tetragonal K2CaH2Br2 (space group P4/mmm)
functional: HSE03
computed smallest direct gap: 4.519 eV

B2NP (space group P-6m2)
functional: GFN1-xTB (tight binding)
remark: doubtful: it relaxed to a cell whose proportions differ from the given one's by over 8%
computed smallest direct gap: 0.735 eV

Sb2Br2ClI3, two-dimensional crystal
functional: PBE
computed smallest direct gap: 2.487 eV

SbSeBr (space group Pnma), on the lattice of SbSBr
functional: PBE+D3(BJ)
computed smallest direct gap: 1.449 eV

trigonal Te (space group P3121), +3% uniaxial strain along [1-100]
functional: LDA (VWN)
remark: doubtful: the gap is so narrow that the bands may be crossed or inverted
computed smallest direct gap: 0.068 eV
expt.: unstrained Te (P3121): band gap = 0.33 eV (0 K)

cubic Rb2SnBr6, under 1 GPa
functional: LDA
computed smallest direct gap: 0.576 eV

monoclinic BaPbTi2O6 (space group Cm), same cell size and shape as BaPbZr2O6
functional: mBJ
remark: doubtful: a control may not isolate what it is meant to, or may not be quite as described
computed smallest direct gap: 3.788 eV

orthorhombic SrHfO3 (space group Amm2)
functional: PBEsol
computed smallest direct gap: 4.018 eV
expt.: SrHfO3 (Pnma): band gap = 6.1 eV (film, spectroscopic ellipsometry)